Formula  Space group  System  Theory  Remark  Result  lab value
InGa3As4  Pmn21  -  HSE  -  lattice thermal conductivity in its best direction at 300 K by the Boltzmann equation in HSE06 20.17 W/(m K)  -
Cs1 Na1 O12 Si4 V2  C2/m, #12  temperature: 300  HSE  without scattering by spins  lattice thermal conductivity in its best direction at 300 K by the Boltzmann equation in HSE06 15.51 W/(m K); mean lattice thermal conductivity with one isotope of each element at 300 K by the Boltzmann equation in HSE06 10.54 W/(m K); lattice thermal conductivity along a at 300 K by the Boltzmann equation in HSE06 15.50 W/(m K); lattice thermal conductivity along b at 300 K by the Boltzmann equation in HSE06 14.40 W/(m K); lattice thermal conductivity along c at 300 K by the Boltzmann equation in HSE06 2.07 W/(m K)  -
pyrochlore lanthanum hafnate  -  temperature: 300  HSE  -  lattice thermal conductivity in its best direction at 300 K by the Boltzmann equation in HSE06 2.50 W/(m K); mean lattice thermal conductivity with one isotope of each element at 300 K by the Boltzmann equation in HSE06 2.50 W/(m K); share of the heat-carrying phonons' scattering that is by four-phonon collisions at 300 K by the Boltzmann equation in HSE06 12.6 %; free path beyond which half of the heat is carried at 300 K by the Boltzmann equation in HSE06 28.9 nm; lattice thermal conductivity along a at 300 K by the Boltzmann equation in HSE06 2.50 W/(m K); lattice thermal conductivity along b at 300 K by the Boltzmann equation in HSE06 2.50 W/(m K)  -
Ac1 Al2 La1 O6  P4/mmm, #123  temperature: 300  HSE  -  lattice thermal conductivity in its best direction at 300 K by the Boltzmann equation in HSE06 11.01 W/(m K); mean lattice thermal conductivity with one isotope of each element at 300 K by the Boltzmann equation in HSE06 10.52 W/(m K); share of the heat-carrying phonons' scattering that is by four-phonon collisions at 300 K by the Boltzmann equation in HSE06 9.0 %; free path beyond which half of the heat is carried at 300 K by the Boltzmann equation in HSE06 4.7 nm; lattice thermal conductivity along a at 300 K by the Boltzmann equation in HSE06 10.24 W/(m K); lattice thermal conductivity along b at 300 K by the Boltzmann equation in HSE06 10.24 W/(m K)  -
Ga2 O7 Ti2  C2/m, #12  temperature: 300  HSE  -  lattice thermal conductivity in its best direction at 300 K by the Boltzmann equation in HSE06 10.56 W/(m K); mean lattice thermal conductivity with one isotope of each element at 300 K by the Boltzmann equation in HSE06 5.92 W/(m K); share of the heat-carrying phonons' scattering that is by four-phonon collisions at 300 K by the Boltzmann equation in HSE06 7.8 %; free path beyond which half of the heat is carried at 300 K by the Boltzmann equation in HSE06 28.7 nm; lattice thermal conductivity along a at 300 K by the Boltzmann equation in HSE06 4.41 W/(m K); lattice thermal conductivity along b at 300 K by the Boltzmann equation in HSE06 10.56 W/(m K)  -
Co1 Ir1 Sb6  C2/m, #12  temperature: 300, grain: 50  HSE  k-mesh untested  lattice thermal conductivity in its best direction at 300 K by the Boltzmann equation in HSE06 17.49 W/(m K); mean lattice thermal conductivity with one isotope of each element at 300 K by the Boltzmann equation in HSE06 16.64 W/(m K); lattice thermal conductivity along a at 300 K by the Boltzmann equation in HSE06 17.15 W/(m K); lattice thermal conductivity along b at 300 K by the Boltzmann equation in HSE06 16.38 W/(m K); lattice thermal conductivity along c at 300 K by the Boltzmann equation in HSE06 15.85 W/(m K)  -
Sn2Ta2O9  P2/m  temperature: 300, grain: 20  HSE  -  lattice thermal conductivity in its best direction at 300 K by the Boltzmann equation in HSE06 14.79 W/(m K); mean lattice thermal conductivity with one isotope of each element at 300 K by the Boltzmann equation in HSE06 10.89 W/(m K); share of the heat-carrying phonons' scattering that is by four-phonon collisions at 300 K by the Boltzmann equation in HSE06 9.0 %; free path beyond which half of the heat is carried at 300 K by the Boltzmann equation in HSE06 23.5 nm; lattice thermal conductivity along a at 300 K by the Boltzmann equation in HSE06 14.78 W/(m K); lattice thermal conductivity along b at 300 K by the Boltzmann equation in HSE06 12.64 W/(m K)  -
Ge6Sb3As  Pm  temperature: 300  HSE06+D3  -  lattice thermal conductivity in its best direction at 300 K by the Boltzmann equation in HSE06 16.08 W/(m K); mean lattice thermal conductivity with one isotope of each element at 300 K by the Boltzmann equation in HSE06 8.84 W/(m K); share of the heat-carrying phonons' scattering that is by four-phonon collisions at 300 K by the Boltzmann equation in HSE06 8.4 %; free path beyond which half of the heat is carried at 300 K by the Boltzmann equation in HSE06 64.0 nm; lattice thermal conductivity along a at 300 K by the Boltzmann equation in HSE06 7.19 W/(m K); lattice thermal conductivity along b at 300 K by the Boltzmann equation in HSE06 16.08 W/(m K)  -
Cu2 Mg1 O4  I4₁/amd, #141  -  HSE  -  lattice thermal conductivity in its best direction at 300 K by the Boltzmann equation in HSE06 47.51 W/(m K); rise in the lattice thermal conductivity in HSE06 at 300 K with one isotope of each element 2.4 %  -
Ag₂GeO₃ (silver metagermanate)  P2₁2₁2₁, #19  temperature: 300  HSE  -  lattice thermal conductivity in its best direction at 300 K by the Boltzmann equation in HSE06 1.40 W/(m K); mean lattice thermal conductivity with one isotope of each element at 300 K by the Boltzmann equation in HSE06 1.18 W/(m K); share of the heat-carrying phonons' scattering that is by four-phonon collisions at 300 K by the Boltzmann equation in HSE06 14.7 %; free path beyond which half of the heat is carried at 300 K by the Boltzmann equation in HSE06 8.3 nm; lattice thermal conductivity along a at 300 K by the Boltzmann equation in HSE06 1.40 W/(m K); lattice thermal conductivity along b at 300 K by the Boltzmann equation in HSE06 0.89 W/(m K)  -
NbCoSn  F-43m  temperature: 300  HSE  -  lattice thermal conductivity in its best direction at 300 K by the Boltzmann equation in HSE06 23.90 W/(m K); mean lattice thermal conductivity with one isotope of each element at 300 K by the Boltzmann equation in HSE06 24.59 W/(m K); share of the heat-carrying phonons' scattering that is by four-phonon collisions at 300 K by the Boltzmann equation in HSE06 3.2 %; free path beyond which half of the heat is carried at 300 K by the Boltzmann equation in HSE06 56.6 nm; lattice thermal conductivity along a at 300 K by the Boltzmann equation in HSE06 23.90 W/(m K); lattice thermal conductivity along b at 300 K by the Boltzmann equation in HSE06 23.90 W/(m K)  thermal conductivity = 10.8 W/(m K) (polycrystal, 95% dense, 295 K, less the electrons' part, laser flash)
Cd1 Cu1 O6 Pt2  Cmmm, #65  temperature: 300  HSE  without scattering by spins, k-mesh untested  lattice thermal conductivity in its best direction at 300 K by the Boltzmann equation in HSE06 53.06 W/(m K); mean lattice thermal conductivity with one isotope of each element at 300 K by the Boltzmann equation in HSE06 35.30 W/(m K); lattice thermal conductivity along a at 300 K by the Boltzmann equation in HSE06 28.79 W/(m K); lattice thermal conductivity along b at 300 K by the Boltzmann equation in HSE06 21.12 W/(m K); lattice thermal conductivity along c at 300 K by the Boltzmann equation in HSE06 53.06 W/(m K)  -
Ag1 Al3 Sb2 Te2  P4̄m2, #115  temperature: 300  HSE  -  lattice thermal conductivity in its best direction at 300 K by the Boltzmann equation in HSE06 5.31 W/(m K); mean lattice thermal conductivity with one isotope of each element at 300 K by the Boltzmann equation in HSE06 4.23 W/(m K); share of the heat-carrying phonons' scattering that is by four-phonon collisions at 300 K by the Boltzmann equation in HSE06 21.8 %; free path beyond which half of the heat is carried at 300 K by the Boltzmann equation in HSE06 37.6 nm; lattice thermal conductivity along a at 300 K by the Boltzmann equation in HSE06 5.31 W/(m K); lattice thermal conductivity along b at 300 K by the Boltzmann equation in HSE06 5.31 W/(m K)  -
Cu2MgIn2S5  Cm  -  HSE  -  lattice thermal conductivity in its best direction at 300 K by the Boltzmann equation in HSE06 6.09 W/(m K)  -
Al1 Ga1 O3  Pnma, #62  temperature: 300  HSE  -  lattice thermal conductivity in its best direction at 300 K by the Boltzmann equation in HSE06 33.67 W/(m K); mean lattice thermal conductivity with one isotope of each element at 300 K by the Boltzmann equation in HSE06 23.56 W/(m K); share of the heat-carrying phonons' scattering that is by four-phonon collisions at 300 K by the Boltzmann equation in HSE06 2.9 %; free path beyond which half of the heat is carried at 300 K by the Boltzmann equation in HSE06 63.6 nm; lattice thermal conductivity along a at 300 K by the Boltzmann equation in HSE06 20.22 W/(m K); lattice thermal conductivity along b at 300 K by the Boltzmann equation in HSE06 33.67 W/(m K)  -
ThZnSbN  P4/nmm  temperature: 300  HSE  k-mesh untested  lattice thermal conductivity in its best direction at 300 K by the Boltzmann equation in HSE06 6.14 W/(m K); mean lattice thermal conductivity with one isotope of each element at 300 K by the Boltzmann equation in HSE06 4.63 W/(m K); lattice thermal conductivity along a at 300 K by the Boltzmann equation in HSE06 6.14 W/(m K); lattice thermal conductivity along b at 300 K by the Boltzmann equation in HSE06 6.14 W/(m K); lattice thermal conductivity along c at 300 K by the Boltzmann equation in HSE06 1.56 W/(m K)  -
LaAl3(BO3)4  R32  temperature: 300, grain: 20  HSE  -  lattice thermal conductivity in its best direction at 300 K by the Boltzmann equation in HSE06 9.08 W/(m K); mean lattice thermal conductivity with one isotope of each element at 300 K by the Boltzmann equation in HSE06 8.69 W/(m K); share of the heat-carrying phonons' scattering that is by four-phonon collisions at 300 K by the Boltzmann equation in HSE06 9.0 %; free path beyond which half of the heat is carried at 300 K by the Boltzmann equation in HSE06 20.6 nm; lattice thermal conductivity along a at 300 K by the Boltzmann equation in HSE06 9.08 W/(m K); lattice thermal conductivity along b at 300 K by the Boltzmann equation in HSE06 9.08 W/(m K)  -
AlCrF6  R-3  temperature: 300  HSE  without scattering by spins  lattice thermal conductivity in its best direction at 300 K by the Boltzmann equation in HSE06 14.57 W/(m K); mean lattice thermal conductivity with one isotope of each element at 300 K by the Boltzmann equation in HSE06 11.65 W/(m K); lattice thermal conductivity along a at 300 K by the Boltzmann equation in HSE06 10.18 W/(m K); lattice thermal conductivity along b at 300 K by the Boltzmann equation in HSE06 10.18 W/(m K); lattice thermal conductivity along c at 300 K by the Boltzmann equation in HSE06 14.57 W/(m K)  -
Be5 Hg1 I12  C2, #5  temperature: 300  HSE  -  lattice thermal conductivity in its best direction at 300 K by the Boltzmann equation in HSE06 0.37 W/(m K); mean lattice thermal conductivity with one isotope of each element at 300 K by the Boltzmann equation in HSE06 0.27 W/(m K); share of the heat-carrying phonons' scattering that is by four-phonon collisions at 300 K by the Boltzmann equation in HSE06 41.0 %; free path beyond which half of the heat is carried at 300 K by the Boltzmann equation in HSE06 12.2 nm; lattice thermal conductivity along a at 300 K by the Boltzmann equation in HSE06 0.37 W/(m K); lattice thermal conductivity along b at 300 K by the Boltzmann equation in HSE06 0.21 W/(m K)  -
MgMnS2  P-4m2  temperature: 300  HSE  without scattering by spins  lattice thermal conductivity in its best direction at 300 K by the Boltzmann equation in HSE06 19.05 W/(m K); mean lattice thermal conductivity with one isotope of each element at 300 K by the Boltzmann equation in HSE06 18.62 W/(m K); lattice thermal conductivity along a at 300 K by the Boltzmann equation in HSE06 19.05 W/(m K); lattice thermal conductivity along b at 300 K by the Boltzmann equation in HSE06 19.05 W/(m K); lattice thermal conductivity along c at 300 K by the Boltzmann equation in HSE06 17.08 W/(m K)  -
Cr3 Mg16 S19  R3, #146  temperature: 300  HSE  without scattering by spins  lattice thermal conductivity in its best direction at 300 K by the Boltzmann equation in HSE06 4.49 W/(m K); mean lattice thermal conductivity with one isotope of each element at 300 K by the Boltzmann equation in HSE06 4.45 W/(m K); lattice thermal conductivity along a at 300 K by the Boltzmann equation in HSE06 4.39 W/(m K); lattice thermal conductivity along b at 300 K by the Boltzmann equation in HSE06 4.39 W/(m K); lattice thermal conductivity along c at 300 K by the Boltzmann equation in HSE06 4.49 W/(m K)  -
Ni2O3  C2/m  temperature: 300  HSE  without scattering by spins  lattice thermal conductivity in its best direction at 300 K by the Boltzmann equation in HSE06 40.86 W/(m K); mean lattice thermal conductivity with one isotope of each element at 300 K by the Boltzmann equation in HSE06 24.29 W/(m K); lattice thermal conductivity along a at 300 K by the Boltzmann equation in HSE06 14.67 W/(m K); lattice thermal conductivity along b at 300 K by the Boltzmann equation in HSE06 40.86 W/(m K); lattice thermal conductivity along c at 300 K by the Boltzmann equation in HSE06 11.29 W/(m K)  -
Ca3Cr2O8  C2/c  temperature: 300  HSE  without scattering by spins, k-mesh untested  lattice thermal conductivity in its best direction at 300 K by the Boltzmann equation in HSE06 2.05 W/(m K); mean lattice thermal conductivity with one isotope of each element at 300 K by the Boltzmann equation in HSE06 1.80 W/(m K); lattice thermal conductivity along a at 300 K by the Boltzmann equation in HSE06 1.66 W/(m K); lattice thermal conductivity along b at 300 K by the Boltzmann equation in HSE06 1.78 W/(m K); lattice thermal conductivity along c at 300 K by the Boltzmann equation in HSE06 2.03 W/(m K)  -
Be2 Ge5 N8  C2/m, #12  -  HSE  -  lattice thermal conductivity in its best direction at 300 K by the Boltzmann equation in HSE06 65.03 W/(m K)  -
MgAgP  F-43m  temperature: 300  HSE  -  lattice thermal conductivity in its best direction at 300 K by the Boltzmann equation in HSE06 3.10 W/(m K); mean lattice thermal conductivity with one isotope of each element at 300 K by the Boltzmann equation in HSE06 3.13 W/(m K); share of the heat-carrying phonons' scattering that is by four-phonon collisions in HSE06 at 300 K 26 %; free path beyond which half of the heat is carried at 300 K by the Boltzmann equation in HSE06 50.4 nm; lattice thermal conductivity along a at 300 K by the Boltzmann equation in HSE06 3.10 W/(m K); lattice thermal conductivity along b at 300 K by the Boltzmann equation in HSE06 3.10 W/(m K)  -
CuGaSi2As4  I-4  temperature: 300  HSE  -  lattice thermal conductivity in its best direction at 300 K by the Boltzmann equation in HSE06 25.99 W/(m K); mean lattice thermal conductivity with one isotope of each element at 300 K by the Boltzmann equation in HSE06 25.71 W/(m K); share of the heat-carrying phonons' scattering that is by four-phonon collisions at 300 K by the Boltzmann equation in HSE06 9.8 %; free path beyond which half of the heat is carried at 300 K by the Boltzmann equation in HSE06 336.5 nm; lattice thermal conductivity along a at 300 K by the Boltzmann equation in HSE06 25.99 W/(m K); lattice thermal conductivity along b at 300 K by the Boltzmann equation in HSE06 25.99 W/(m K)  -
γ′-vanadium pentoxide  Pnma, #62  temperature: 300  HSE  -  lattice thermal conductivity in its best direction at 300 K by the Boltzmann equation in HSE06 2.43 W/(m K); mean lattice thermal conductivity with one isotope of each element at 300 K by the Boltzmann equation in HSE06 1.49 W/(m K); share of the heat-carrying phonons' scattering that is by four-phonon collisions at 300 K by the Boltzmann equation in HSE06 33.8 %; free path beyond which half of the heat is carried at 300 K by the Boltzmann equation in HSE06 1.8 nm; lattice thermal conductivity along a at 300 K by the Boltzmann equation in HSE06 0.91 W/(m K); lattice thermal conductivity along b at 300 K by the Boltzmann equation in HSE06 2.43 W/(m K)  V2O5 (Pmmn): thermal conductivity = 4.4 W/(m K) (298 K)
Co1 O6 Rh3  R3, #146  temperature: 300  HSE  -  lattice thermal conductivity in its best direction at 300 K by the Boltzmann equation in HSE06 67.62 W/(m K); mean lattice thermal conductivity with one isotope of each element at 300 K by the Boltzmann equation in HSE06 64.76 W/(m K); share of the heat-carrying phonons' scattering that is by four-phonon collisions at 300 K by the Boltzmann equation in HSE06 1.0 %; free path beyond which half of the heat is carried at 300 K by the Boltzmann equation in HSE06 217.3 nm; lattice thermal conductivity along a at 300 K by the Boltzmann equation in HSE06 63.28 W/(m K); lattice thermal conductivity along b at 300 K by the Boltzmann equation in HSE06 63.28 W/(m K)  -
Al₂O₃ (alumina)  Cmc2₁, #36  temperature: 300  HSE  -  lattice thermal conductivity in its best direction at 300 K by the Boltzmann equation in HSE06 37.37 W/(m K); mean lattice thermal conductivity with one isotope of each element at 300 K by the Boltzmann equation in HSE06 31.89 W/(m K); share of the heat-carrying phonons' scattering that is by four-phonon collisions at 300 K by the Boltzmann equation in HSE06 13.0 %; free path beyond which half of the heat is carried at 300 K by the Boltzmann equation in HSE06 75.0 nm; lattice thermal conductivity along a at 300 K by the Boltzmann equation in HSE06 24.25 W/(m K); lattice thermal conductivity along b at 300 K by the Boltzmann equation in HSE06 33.89 W/(m K)  Al2O3 (corundum, R-3c): thermal conductivity = 0.3 W/(cm K) (in the basal plane, 298 K)
MgGa2GeN4  Pmn21  temperature: 300  HSE  -  lattice thermal conductivity in its best direction at 300 K by the Boltzmann equation in HSE06 99.10 W/(m K); mean lattice thermal conductivity with one isotope of each element at 300 K by the Boltzmann equation in HSE06 102.35 W/(m K); share of the heat-carrying phonons' scattering that is by four-phonon collisions at 300 K by the Boltzmann equation in HSE06 2.4 %; free path beyond which half of the heat is carried at 300 K by the Boltzmann equation in HSE06 457.2 nm; lattice thermal conductivity along a at 300 K by the Boltzmann equation in HSE06 95.94 W/(m K); lattice thermal conductivity along b at 300 K by the Boltzmann equation in HSE06 90.59 W/(m K)  -
Ag2 Pd1 Pt1 S4  C2/m, #12  temperature: 300  HSE  -  lattice thermal conductivity in its best direction at 300 K by the Boltzmann equation in HSE06 16.96 W/(m K); mean lattice thermal conductivity with one isotope of each element at 300 K by the Boltzmann equation in HSE06 12.04 W/(m K); share of the heat-carrying phonons' scattering that is by four-phonon collisions at 300 K by the Boltzmann equation in HSE06 18.0 %; free path beyond which half of the heat is carried at 300 K by the Boltzmann equation in HSE06 60.0 nm; lattice thermal conductivity along a at 300 K by the Boltzmann equation in HSE06 12.22 W/(m K); lattice thermal conductivity along b at 300 K by the Boltzmann equation in HSE06 16.96 W/(m K)  -
Lu2 O4  C2/m, #12  temperature: 300  HSE  -  lattice thermal conductivity in its best direction at 300 K by the Boltzmann equation in HSE06 20.67 W/(m K); mean lattice thermal conductivity with one isotope of each element at 300 K by the Boltzmann equation in HSE06 19.15 W/(m K); share of the heat-carrying phonons' scattering that is by four-phonon collisions at 300 K by the Boltzmann equation in HSE06 3.2 %; free path beyond which half of the heat is carried at 300 K by the Boltzmann equation in HSE06 71.9 nm; lattice thermal conductivity along a at 300 K by the Boltzmann equation in HSE06 20.59 W/(m K); lattice thermal conductivity along b at 300 K by the Boltzmann equation in HSE06 20.12 W/(m K)  -